At the MACE-MPA-0 (machine-learned potential) level, CrPt2Pd [P4/mmm] shows a volume of 15.1 Å³/atom. At the DFT (r2SCAN) level, Ti5Ru4Al [P4/mmm] shows a volume of 14.7 Å³/atom. According to DFT-PBEsol, YNi3Ga2 [Cmmm] has a volume of 14.3 Å³/atom. In experiments on YNi3Ga2 (P6/mmm), the volume is 14.99 Å³/atom (diffraction). According to DFT (LDA), MgHg5Se4Te2 [P3m1] (-2% biaxial strain parallel to (0001)) has a volume of 28.9 Å³/atom. According to DFT (LDA), YBiSe2F2 [Pm] has a volume of 19.4 Å³/atom. At the DFT-PBEsol level, LiIrSe2 [P-3m1] shows a volume of 17.7 Å³/atom. At the MS1 level, InBN2 [I-42d] shows a volume of 9.7 Å³/atom. At the DFT-PBEsol level, Al6AsSb5 [Pmm2] shows a volume of 28.0 Å³/atom. At the DFT (r2SCAN) level, Cs2PdCuCl6 [I4/mmm] shows a volume of 25.7 Å³/atom. At the DFT (LDA) level, WN2 [Fd-3m] (+3.6% biaxial strain in the (001) plane) shows a volume of 25.2 Å³/atom. Measurements on unstrained WN2 (R-3m) find a volume of 13.18 Å³/atom (diffraction). At the rSCAN level, rock-salt NaCl shows a volume of 21.5 Å³/atom. Measurements on NaCl (Fm-3m) find a volume of 22.42 Å³/atom (295 K, diffraction). At the MS-PBEl level, AuSi [Immm] shows a volume of 17.7 Å³/atom. According to DFT-PBEsol, SrMg3S4 [P4/mmm] has a volume of 20.1 Å³/atom. According to MACE-MPA-0 (machine-learned potential), AgIn2PS2 [I-4m2] has a volume of 25.7 Å³/atom. At the r²SCAN+SOC level, antiperovskite Sc3InN [Pm-3m] (-2.4% uniaxial strain along [110]) shows a volume of 17.4 Å³/atom. In experiments on unstrained Sc3InN (Pm-3m), the volume is 17.60 Å³/atom (diffraction). According to DFT (r2SCAN), Hf2Nb2CN [Cmmm] has a volume of 14.8 Å³/atom.